platinum palladium silicide PtPdSi2 (space group No. 11) by MACE-MPA-0 (machine-learned potential) => Voigt–Reuss–Hill shear modulus 65.66 GPa, Young's modulus (Voigt–Reuss–Hill average) 173.8 GPa, Poisson's ratio (Voigt–Reuss–Hill average) 0.323
yttrium scandium oxide YScO3 (space group No. 156), (11-20) surface plane, 7.1 Å film by GGA-PBEsol (remark: doubtful: it includes the strain energy of another functional's geometry) => surface energy per unit area 1.34 J m-2
Pb2Bi2Te5 (space group Cm), (010) surface, 9.5 Å film by HSE06@PBE (remark: doubtful: the step to a band edge, which was taken from another method's bands, may not hold here) => calculated electronic band gap 0.82 eV
potassium iron arsenide KFe2As2 (space group No. 139), (101) surface plane, 7.1 Å film by PET-OMat-S (machine-learned potential) => surface energy per unit area 0.80 J m-2
ordered Hf0.875Zr0.125C (space group No. 123), neutral interstitial N atom (N(i)), 32-atom cell, from the pure elements by PET-OMAD-S (machine-learned potential) => ΔE_f 2.18 eV
lanthanum gallium antimonide LaGaSb2 (space group No. 20) by PET-OMat-S (machine-learned potential) => V/N 28.2 Å³ per atom
sodium copper fluoride Na2CuF4 (space group No. 14), (010) surface plane, 4.6 Å film by MACE-MPA-0 (machine-learned potential) => surface energy per unit area 0.39 J m-2
strontium aluminum arsenide Sr3AlAs3 (space group No. 64) by r²SCAN => lattice constant a 19.22 Å, unit-cell edge length b 6.597 Å, lattice constant c 12.74 Å [experimental value: a = 19.149 Å (single crystal, 200 K, single-crystal X-ray diffraction, on the paper's own axes)]
gallium aluminum phosphide Ga2AlP3 (space group No. 156), (11-20) surface plane, 7.7 Å film by PW91 => calculated electronic band gap 1.27 eV
(010) MnP-type NiGe surface, 3.5 Å film by GGA-PBEsol => density of states within about 0.2 eV of the Fermi energy 0.674 states/eV per atom
Co-Ag-Cu compound Co2AgCu4 (space group No. 12), (100) surface plane, 15.8 Å film by GGA-PBE => work function φ 4.51 eV
VSnS3Se (space group No. 11) by PBE+D3(BJ) => density of states within about 0.4 eV of the Fermi energy 0.568 states/eV per atom, DOS spin polarization near E_F 46.91 %, maximum local spin moment 0.833 Bohr magnetons
ordered Ge0.1Si0.9 (space group No. 119) by r²SCAN (remark: doubtful: it includes the strain energy of another functional's geometry) => formation energy 0.01 eV/atom
(111) Mo surface, 4.5 Å film by GGA-PBEsol => mean nearest-neighbour (NN) spacing 2.451 Å, geometric slab thickness excluding atomic radii 3.096 Å, separation of the closest pair of atoms 2.390 Å
In2PSb (space group R3m), (11-20) surface, 8.8 Å film by GGA-PBEsol => mean nearest-neighbour (NN) spacing 2.605 Å, geometric slab thickness excluding atomic radii 7.694 Å, separation of the closest pair of atoms 2.526 Å
ordered In0.5Ga0.5Se (space group No. 187), Al on the Ga site (Al(Ga)), 1 in 8 by MACE-MPA-0+D3(BJ) (machine-learned potential) => substitution energy -0.18 eV
Ca-Zr-Bi compound CaZrBi2 (space group No. 166), (11-20) surface plane, 4.3 Å film by GGA-PBE => ionization potential (IP) 4.32 eV
W3MoS2Se6 (space group P3m1), neutral S-on-W antisite (site 2 of 3), 36-atom cell, from the pure elements by PBE+D3(BJ) => ΔE_f 4.80 eV
ZrTiO4, (100) film, about 10 Å thick by GGA-PBEsol => ionization potential (IP) 6.42 eV
(010) WMoGeSi3 surface (space group No. 38), 4.6 Å film by GGA-PBEsol => surface energy per unit area 2.24 J m-2
yttrium titanium cadmium silicide YTiCdSi2 (space group No. 156) by GGA-PBEsol => calculated electronic band gap 0.00 eV
orthorhombic ZnGeN2 (space group Pna21), (100) surface, 10.9 Å film by PET-OMat-S (machine-learned potential) => surface energy per unit area 1.52 J m-2
Ge2CO2 (space group I-4m2), neutral Ge-on-C antisite, under -0.5% of biaxial strain in the (001) plane (on the ordered crystal's own axes), 25-atom cell, from the pure elements by LDA (remark: doubtful: it includes the strain energy of another functional's geometry) => ΔE_f 2.66 eV
copper indium aluminum oxide Cu2InAlO4 (space group No. 164), neutral Cu antisite on the In site (Cu(In)), 32-atom cell by B3LYP => calculated largest gap near E_F 1.303 eV, calculated HOMO-LUMO energy gap ΔE_HL 0.968 eV, maximum local spin moment 0.876 Bohr magnetons